Computed values

Compound	Symmetry	Case	Method	Remark	Result	observed
ZrCoNiZn	No. 22	+3% (110) biaxial strain, out-of-plane dimension fixed	MS0	-	density of electronic states g(E) within roughly 0.2 eV on either side of the Fermi level 0.502 states/eV per atom; average band velocity magnitude at EF 3.910 10⁵ m/s	-
Ca2PdRh3Ge2P2	C2	-	HSE	doubtful: it includes the strain energy of another functional's geometry	formation enthalpy -1.00 eV/atom	-
SrPbMgH₆	No. 156	-	HSE	-	mean atomic volume 12.4 Å3/atom	-
ordered V₃As₀.₇₅P₀.₂₅	No. 202	-	SG4	-	formation enthalpy -0.60 eV/atom	-
Mg₂MoO₅	No. 5	-	HSE	-	calculated Eg (direct) 4.028 eV	-
SrAuAs	P63/mmc	-	r²SCAN	-	c44 28.53 GPa; ν (Hill average) 0.257; isotropic aggregate VP 3.751 km/s; transverse wave speed cT in a polycrystalline solid 2.146 km/s; Debye temperature from elastic constants 243.3 K	-
SrRuO3	P21/m	-	HSEsol	-	lowest optical phonon frequency at Γ (imaginary shown as negative) 118.3 1/cm	-
SrI₂	No. 166	-	PET-OMat-S+D3(BJ) (machine-learned potential)	-	mean atomic volume 44.6 Å3/atom	SrI2 (Pbca): volume 41.18 Å³/atom (diffraction)
Hf₄CN₃	No. 65	-	revTPSS	doubtful: it includes the strain energy of another functional's geometry	formation enthalpy -1.73 eV/atom	-
CuAlTe2	Pmn21	-	GGA-PBEsol	-	Debye temperature from elastic constants 232.0 K	CuAlTe2 (chalcopyrite, I-42d): Debye temperature 303 K
triclinic Ag₂Mo₂O₇	-	(100) plane strained biaxially by -2%	PET-MAD-S 1.6 (machine-learned potential)	-	mean atomic volume 13.3 Å3/atom	unstrained Ag2Mo2O7 (P-1): volume 13.36 Å³/atom (diffraction)
Tl₆WO₁₂	No. 148	-	evGW0@PBEsol	-	calculated Eg (direct) 0.893 eV	-